Simulation summary

Measurements on unstrained Te (P3221) find a volume of 33.77 Å³/atom (diffraction). Calculations on tellurium (P3121) (uniaxial strain ε = -0.5% along [0001]) with DFT (r2SCAN) yield a V/N of 36.5 Å³/atom. When unstrained MnCo2Sn (L2_1, Fm-3m) is measured, the ordered moment is 3.6 μB (for Mn). With DFT-PBEsol, we obtain for MnCo2Sn (Fm-3m) (-1.5% uniaxial strain along [110]) a D(E) averaged from about 0.2 eV below to about 0.2 eV above E_F of 0.327 states/eV per atom, an avg. Fermi velocity v_F of 5.326 10⁵ m/s, a DOS spin polarization near E_F of 82.88 %, a highest spin moment of any atom of 3.134 Bohr magnetons, an E(ε) − E(0) of 2.097 meV/atom and an applied uniaxial stress (σ > 0 for tension) of -3.535 GPa. With hybrid DFT (HSE06), we obtain for InSn2 (I4/mmm) a calculated electronic band gap of 0.00 eV. Measurements on CaO (Fm-3m) find a volume of 13.97 Å³/atom (293 K, diffraction). Calculations on zinc-blende calcium oxide with DFT-PBEsol yield a V/N of 17.5 Å³/atom. With PET-OMat-S (machine-learned potential), we obtain for CoNi4Pd (Cmmm) a bulk modulus of 179 GPa. With hybrid DFT (HSE06), we obtain for FH2MgRb (P4/mmm) (uniaxial strain ε = +0.75% along [110]) a calculated electronic band gap of 3.77 eV. With r²SCAN+SOC, we obtain for Li2MgS4Sn (P2/m) an effective mass of electrons of 0.44 m0. With DFT (r2SCAN), we obtain for ordered Zn0.5Mg0.5O (Pmmn) a ρ_calc of 5.313 g/cm³, a mean nearest-neighbour distance of 2.103 Å, a lattice parameter a of 3.002 Å, a b-axis lattice constant of 4.233 Å, a lattice constant c of 5.986 Å and an average bond length from Zn to its 6 closest atoms of 2.133 Å. With DFT-PBEsol, we obtain for SnTi3 (Pm-3m) (ε_biax = -0.8% in the (001) plane) a V/N of 17.4 Å³/atom. With GAM, we obtain for TiNbRu4Al2 (Pmm2) a V/N of 14.7 Å³/atom. Calculations on C2CrMoTaV (P4mm) (uniaxial strain ε = -1% along [110]) with DFT (r2SCAN) yield an average lateral strain of 0.185 %. Calculations on NiSi4Ti (R-3m) with DFT-PBEsol yield a V/N of 14.4 Å³/atom.